Task: estimate the an optimally tuned hybrid with spin-orbit coupling result for Cs₃TaNb₂O₆F₆ (Pc, no. 7).
Answer: calculated band gap 4.99 eV

Q: What does G0W0@r2SCAN give for BeAl2C2 (P-4m2)?
A: The calculated least direct gap by G0W0 with spin-orbit coupling is 2.48 eV and the calculated excess of the least direct gap over the band gap by G0W0 with spin-orbit coupling is 0.19 eV.

Task: estimate the DFT (r2SCAN) result for the (110) surface of Na2IrTaO6 (P21/c).
Answer: surface energy 1.19 J/m²

Q: What does HSEsol give for CuNiO2 (I41/amd)?
A: The net magnetic moment is 0.00 μB per atom.

Q: What does DFT (r2SCAN) give for AlLiSi$_{3}$ (Pnma, no. 62)?
A: The formation energy is -0.04 eV per atom.

Q: What does HSE06, with a core hole and no reference give for CsTaW6SbO24(NO2) (R3) (element: O)?
A: The mean O 1s binding energy with a core hole in HSE06 is 527.19 eV.

Task: estimate the hybrid DFT (HSE06) result for Mg$_{3}$Ge$_{2}$Te$_{6}$ (P$\bar{3}$1c, no. 163).
Answer: calculated least direct gap 1.64 eV, density 4.96 g/cm³ and energy above competing phases 6 meV/atom

Q: What does r2SCAN+U give for V$_{4}$Ta$_{2}$O$_{9}$ (R$\bar{3}$, no. 148)?
A: The net magnetic moment is 0.00 μB per atom.

Task: estimate the DFT (r2SCAN) result for TaGa$_{2}$LiN$_{4}$ (Pc, no. 7).
Answer: largest coupling of a longitudinal thickness vibration 3.3 %, largest longitudinal piezoelectric strain coefficient 5.8 pC/N, largest longitudinal piezoelectric stress coefficient 0.88 C/m², largest transverse coefficient e31,f of a clamped film 0.66 C/m², largest longitudinal piezoelectric voltage coefficient 52.7 mV m/N and largest harvesting figure e31,f²/ε 4.1 GPa

Task: estimate the DFT (r2SCAN) result for Si$_{2}$ON$_{2}$ (Aea2, no. 41).
Answer: volume 11.4 Å³ per atom
Experiment gives Si2ON2 (Cmc21) a volume of 11.70 Å³/atom (diffraction).

Task: estimate the anisotropic Eliashberg theory in r2SCAN result for Mo5Ge2As2 (C2/m).
Answer: superconducting temperature by anisotropic Eliashberg theory in r2SCAN 0.0 K

Q: What does PBEsol with the coupling to phonons give for VTiC$_{2}$ (Pmmn, no. 59)?
A: The Sommerfeld coefficient γ is 6.36 mJ/(mol K²).

Task: estimate the r2SCAN+rVV10 result for ZnHgGeTe$_{4}$ (I$\bar{4}$, no. 82).
Answer: net magnetic moment 0.00 μB per atom

Task: estimate the a photodiode's simulation (drift-diffusion, with HSE06's gap and AMSET on r2SCAN's bands) result for Li2Ag4PbBr8 (P-3m1) (wavelength: 266, thickness: 1200, diameter: 40, bias: 3, gap: HSE06, bands: semilocal).
Answer: photodiode bandwidth 4.29 GHz, quantum efficiency at 266 nm 100 %, bandwidth-efficiency product 4.29 GHz and saturation current density 577.3 A/cm²

Task: estimate the hybrid DFT (HSE06) result for LiZnInP2 (P-4m2).
Answer: calculated band gap 1.71 eV

Q: What does r2SCAN+rVV10 give for the (01-15) surface of AsPO4 (R3)?
A: The surface energy is 0.61 J/m².

Task: estimate the DFT (r2SCAN) result for the (111) surface of Pb4Sn2NbAsO13 (C2).
Answer: surface energy 0.88 J/m²

Task: estimate the r2SCAN+rVV10 result for the (031) surface of CsPbF3 (Amm2).
Answer: surface energy 0.22 J/m²

Q: What does DFT (r2SCAN) give for AlN (Pmn2$_{1}$, no. 31)?
A: The volume is 10.5 Å³ per atom.
Measurements on AlN (P63mc) find a volume of 10.43 Å³/atom (diffraction).

Q: What does DFT (r2SCAN) give for SnAu$_{2}$Sb (Pmmn, no. 59)?
A: The volume is 23.4 Å³ per atom.

Q: What does r2SCAN+rVV10 give for a (11$\bar{2}$1)-oriented SnGa$_{3}$LiP$_{4}$ surface (P6$_{3}$mc, no. 186) (remark: may be polar)?
A: The surface energy is 1.08 J/m².

Task: estimate the DFT (PBEsol) result for ScTi6B4N5 (R3m).
Answer: formation energy -1.62 eV per atom

Q: What does G0W0@r2SCAN give for Cu$_{2}$Cs$_{2}$GeTe$_{4}$ (Ibam, no. 72) (start: r²SCAN)?
A: The least direct gap by G0W0 from r2SCAN is 1.20 eV and the excess of the least direct gap over the band gap by G0W0 from r2SCAN is 0.11 eV.

Task: estimate the HSE06 with spin-orbit coupling where it matters, at 300 K result for ZnGaPS (Pmm2).
Answer: density-of-states mass of the electrons in HSE06 0.25 mₑ